Calculated properties

Q: What does rev-vdW-DF2 give for ordered Si3.5Ge1.5C2 (R3m) (at 1 gigapascals)?
A: The volume is 14.2 Å³/atom.

Task: estimate the PBE+U result for BaSrNi3F10 (C2/m).
Answer: volume 13.3 Å³/atom

Q: What does DFT-PBE give for rutile-type ZrO2 ((001) biaxial strain, ε = -2.25%)?
A: The volume is 12.6 Å³/atom.
Measurements on unstrained ZrO2 (P21/c) find a volume of 11.88 Å³/atom (diffraction).

Q: What does SevenNet-0 (machine-learned potential) give for TaNbO5 (Pm)?
A: The volume is 14.3 Å³/atom.

Task: estimate the PET-OMAD-S (machine-learned potential) result for AuAg3In2 (P-6m2) (at 4 gigapascals).
Answer: volume 17.8 Å³/atom

Task: estimate the DFT-PBEsol result for CaMg2Bi2 (P-3m1).
Answer: volume 29.5 Å³/atom
As measured, CaMg2Bi2 (P-3m1) has a volume of 29.76 Å³/atom (diffraction).

Task: estimate the DFT-PBEsol result for Sn2TiGeS4Se4 (C2).
Answer: volume 26.9 Å³/atom

Q: What does MACE-MPA-0 (machine-learned potential) give for AlNb4VN6 (P3m1)?
A: The volume is 10.2 Å³/atom.